Simulation summary

Compound, Space group, System, Theory, Result, expt.
orthorhombic Pt2ScPr2, #71, -, r2SCAN meta-GGA, density 9.67 g/cm³; energy above competing phases 69 meV/atom; states at Fermi level 1.00 per eV per atom, -
hexagonal CuBaP, #194, (10-12) face, DFT (PBE), surface energy 0.55 J/m2, -
cubic calcium pyroantimonate (Ca2Sb2O7), #227, -, r2SCAN meta-GGA, density 5.23 g/cm³; energy above competing phases 27 meV/atom; cohesive energy 4.98 eV/atom, -
tetragonal Pd2SrGe2, #139, (001) face, r2SCAN+rVV10, surface energy 1.19 J/m2, -
LuGa, Cmcm, (111) surface, DFT (PBE), work function 3.88 eV, -
calcium–oxygen defect pair in the AlN lattice, -, -, VASP (HSE06 on PBE+U geometries), level above the valence edge 0.7586 eV; log10 of the hole capture coefficient -7.64 cm³/s; radiative electron capture coefficient 2.30 10⁻¹³ cm³/s, -
monoclinic InTe2, #12, -, r2SCAN+rVV10, net magnetic moment 0.00 μB/atom, -
tetragonal Sn7HgF32, #123, -, optB86b-vdW, net magnetic moment 0.00 μB/atom, -
H2N–Si–Si–H dimer under −1% strain, -, -, DFT (PBE), strain and crowding energy 0.06 eV per dimer, -
monoclinic RhPtF5, #13, -, r2SCAN meta-GGA, theoretical band gap 0.86 eV, -
orthorhombic Cu2LiI3, #44, "gap: HSE06, wavelength: 589, thickness: 500", "an independent-particle absorption spectrum with spin-orbit coupling (PBE, with HSE06's shift)", theoretical height of the onset of absorption above the band gap with spin-orbit coupling 0.05 eV; spread of the onset of absorption between polarisations with spin-orbit coupling 0.05 eV; absorption coefficient at 589 nm with spin-orbit coupling 0.00 per μm; limiting solar efficiency of a film 500 nm thick with spin-orbit coupling 2.5 %; refractive index at 589 nm with spin-orbit coupling 2.24; birefringence at 589 nm with spin-orbit coupling 0.032, -
"1.05 µm of Al2AsP, doped to 1e15 cm⁻³", -, -, DFT (PBEsol), energy above the binaries 6.9 meV per atom, -
monoclinic CdCsSbSe3, #14, -, r2SCAN+rVV10, formation energy -0.81 eV/atom, -
"4H-GaN (thickness 10 µm, doping 2e15 cm⁻³)", -, -, VASP (PBE), breakdown voltage 1690 V; log10 of the tunnelling current at breakdown -0.848 A/cm²; field at which electrons ionise 10⁴ times per cm 2.71 MV/cm; holes' ionisation threshold 2.98 eV, -
Sr3YGaO6, R-3c, -, r2SCAN meta-GGA, volume 14.2 Å³/atom, -
HP1-SiS2, P21/c, -, r2SCAN meta-GGA, volume 24.4 Å³/atom, SiS2 (I-42d): volume 21.34 Å³/atom (diffraction)